Within DFT-LDA, cubic Sr4Te3O (Pm-3m, #221) is found to have a volume of 31.3 Å³ per atom. orthorhombic PdSr2S3 (Immm, #71) was studied in DFT (PBEsol), where its volume equals 23.2 Å³ per atom. Within revPBE+D3(BJ), CdHgS2 (P-4m2) is found to have a volume of 25.3 Å³ per atom. hexagonal LaGe2 (lanthanum digermanide) (P6/mmm, #191) was studied in DFT-LDA, where its volume equals 22.7 Å³ per atom. Within PET-OMAD-S (machine-learned potential), cubic Rb4BrF3 (Pm-3m, #221) is found to have a volume of 28.5 Å³ per atom. InGaAsSb (P4mm) was studied in PET-OMAD-S (machine-learned potential), where its volume equals 25.1 Å³ per atom. AlB2-type yttrium diboride was studied in r2SCAN meta-GGA, where its volume equals 12.1 Å³ per atom. In the lab, it shows a volume of 11.98 Å³/atom (diffraction). Within DFT-LDA, cubic PbSc3S4 (Pm-3m, #221) is found to have a volume of 18.8 Å³ per atom. Within DFT (PBEsol), rock-salt indium monotelluride is found to have a volume of 29.2 Å³ per atom. Experiment gives it a volume of 29.22 Å³/atom (diffraction). Within PET-OMat-S (machine-learned potential), tetragonal In (indium) (I4/mmm, #139) is found to have a volume of 27.5 Å³ per atom. Measurements on In (I4/mmm) find a volume of 25.49 Å³/atom (diffraction). D03 Mg3La was studied in PET-OMAD-S (machine-learned potential), where its volume equals 26.0 Å³ per atom. Experiment gives it a volume of 26.16 Å³/atom (diffraction). chalcopyrite TlCuS2 was studied in r2SCAN meta-GGA, where its volume equals 22.2 Å³ per atom. When it is measured, the volume is 21.87 Å³/atom (diffraction). Within PET-MAD-S 1.6 (machine-learned potential), tetragonal GaBAs2 (P-4m2, #115) (-1.2% strain applied along the [110] axis) is found to have a volume of 17.8 Å³ per atom. α-titanium (under biaxial strain of -1.6% in the (0001) plane) was studied in DFT (PBEsol), where its volume equals 16.4 Å³ per atom. Measurements on unstrained Ti (P63/mmc) find a volume of 17.66 Å³/atom (diffraction). Within DFT (PBEsol), cubic PtRh3 (Pm-3m, #221) is found to have a volume of 13.9 Å³ per atom. rhombohedral AlBP2 (R3m, #160) was studied in DFT (PBEsol), where its volume equals 15.9 Å³ per atom. Within PET-OMat-S (machine-learned potential), hexagonal ScTaS2 (P-6m2, #187) is found to have a volume of 20.1 Å³ per atom. Within r2SCAN meta-GGA, sphalerite (zinc sulfide) (under biaxial strain of +1.6% in the (001) plane) is found to have a volume of 19.8 Å³ per atom. When unstrained ZnS (F-43m) is measured, the volume is 19.84 Å³/atom (diffraction). beta-silicon carbide was studied in DFT (PBEsol), where its volume equals 10.4 Å³ per atom. In the lab, it shows a volume of 10.35 Å³/atom (diffraction). B4 zinc oxide (under biaxial strain of +2.4% in the (0001) plane) was studied in rigid-ion Morse (force field), where its volume equals 11.7 Å³ per atom. Experimentally, unstrained ZnO (P63mc) has a volume of 11.90 Å³/atom (293 K, diffraction). tetragonal Al2InP2Sb (I-4m2, #119) was studied in RPBE, where its volume equals 26.1 Å³ per atom. Within WC, rhombohedral NaNCO (R3m, #160) is found to have a volume of 14.4 Å³ per atom. In the lab, it shows a volume of 13.93 Å³/atom (diffraction). tetragonal Ti3CN2 (I4/mmm, #139) was studied in rev-vdW-DF2, where its volume equals 9.7 Å³ per atom. hexagonal Al3Ag (P-6m2, #187) was studied in DFT (PBEsol), where its volume equals 16.3 Å³ per atom.